Compound	Space group	System	Method	Remark	Result	experiment
Hf₄N₂AsSb	P6̄m2, no. 187	-	PBEsol	-	frequency of the lowest Γ-point optical mode (negative values denote imaginary frequencies) 75.46 cm-1; phonon-induced electrical resistivity parallel to the basal plane at 300 K 30.09 μΩ-cm; phonon-limited electrical resistivity ρc at 300 K 30.62 μΩ-cm; electron-phonon coupling strength λ 0.396; electron MFP at 300 K 7.455 nm	-
Ba₂ScSbO₆	Fm3̄m, no. 225	-	HSE06	-	computed energy gap 5.38 eV	band gap = 4.2 eV (powder, diffuse reflectance)
Cs₂NaRhF₆	Fm3̄m, no. 225	-	PBEsol+DMFT	-	max. long-lived d moment (PM state) 0.018 Bohr magnetons; maximum short-time (τ = 0) d-shell moment 0.790 Bohr magnetons	-
Zr₂Co₂Ag	Immm, no. 71	on the lattice of Zr2Co2Cu	HSE06	-	N(E) within ~0.2 eV of EF 0.490 states/eV per atom	-
ScRhSi	P6̄2m, no. 189	-	SevenNet-l3i5 (machine-learned potential)	-	cell volume per atom 15.9 A^3/atom	-
WTiSi2	Imm2	-	PBEsol	-	bulk modulus K 186 GPa	-
AlTe	Fm3̄m, no. 225	-	OFR2	-	cell volume per atom 24.3 A^3/atom	-
B4PAsSb2	R3m	+1% uniaxial strain along [11-20]	HSE06	-	cell volume per atom 15.3 A^3/atom	-
Ba2Sr2Pd	P4/mmm	-	r2SCAN	-	computed energy gap 0.00 eV	-
ScAgZnAl	F4̄3m, no. 216	+3% biaxial strain in the (001) plane, other dimensions held	PBEsol	without LO-TO splitting	highest phonon wavenumber at q = 0 (without LO–TO splitting) 222 cm-1	-
MgZn2F6	P-31m	-	RPA@r2SCAN	-	ΔHf -2.95 eV/atom	-
N2Se3O2	C2/c	-	HSE06+D3(BJ)	-	computed Eg^dir 1.295 eV	-